cubic V4N (Pm-3m) by PBE → formation energy -0.4 eV/atom
cubic CuCl2 (Fm-3m) by SevenNet-0 (machine-learned potential) (remark: doubtful: it includes the strain energy of another functional's geometry) → formation energy -0.2 eV/atom [observed: CuCl2 (crII): formation enthalpy = -0.75314 eV/atom (298.15 K)]
CaHgF2I2 (R-3m) by PBE → formation energy -1.7 eV/atom
orthorhombic Fe2In (Cmmm) by PBEsol (remark: not the ground state) → formation energy 0.3 eV/atom
Ni3B (Pnma) by SevenNet-0 (machine-learned potential) → formation energy -0.3 eV/atom [observed: formation enthalpy = -88.9 kJ/mol (orthorhombic, 298 K)]
cubic Pt2CuZn (Fm-3m) by LDA (remark: doubtful: it includes the strain energy of another functional's geometry) → formation energy -0.4 eV/atom
trigonal Y2PTe2S (P-3m1) by PBE → formation energy -0.8 eV/atom
tetragonal TiTaNb2N4 (P4/mmm) by r2SCAN (remark: doubtful: it includes the strain energy of another functional's geometry) → formation energy -1.3 eV/atom
orthorhombic MnFeIrNi5 (Pmm2) by PBEsol → formation energy -0.1 eV/atom
Be8Er3Mn2Rh (Immm) by PBE → formation energy -0.1 eV/atom
monoclinic Ta2Nb4C3 (C2/m), C2/m ordering, 50% unlike pairs by LDA → formation energy -0.6 eV/atom
tetragonal Sc3Ga2N5 (I4/mmm) by optB86b-vdW → formation energy -1.4 eV/atom
hexagonal Nb2S3Se (P-6m2) by LDA (remark: doubtful: it includes the strain energy of another functional's geometry) → formation energy -1.2 eV/atom
monoclinic CuVTiO4 (C2/m) by PBE+U → formation energy -2.5 eV/atom
orthorhombic RhCu (Cmmm) by MACE-MPA-0 (machine-learned potential) → formation energy 0.1 eV/atom
tetragonal Y2ScAlO6 (P4/mmm) by LAK (remark: doubtful: it includes the strain energy of another functional's geometry) → formation energy -3.4 eV/atom
tetragonal Lu2CoGa8 (P4/mmm) by r2SCAN → formation energy -0.5 eV/atom
InGa4As5 (R3m) by PET-OMat-S (machine-learned potential) → formation energy -0.3 eV/atom
C14 SrMg2 by MACE-MPA-0 (machine-learned potential) → formation energy -0.1 eV/atom [observed: formation enthalpy = -21.4 kJ/mol, or -0.0738 eV per atom]
tetragonal Ba3HfSn2O9 (P4/mmm) by SevenNet-0 (machine-learned potential) → formation energy -2.6 eV/atom
orthorhombic SnSiO4 (C2221) by LDA → formation energy -2.2 eV/atom
hexagonal ZrNi6Si6 (P6/mmm) by TPSS (remark: doubtful: it includes the strain energy of another functional's geometry) → formation energy -0.6 eV/atom
cubic Fe7Co (Im-3m) by LAK → formation energy -0.1 eV/atom
trigonal Sn2Si4C5Ge (P3m1) by PBE → formation energy 0.4 eV/atom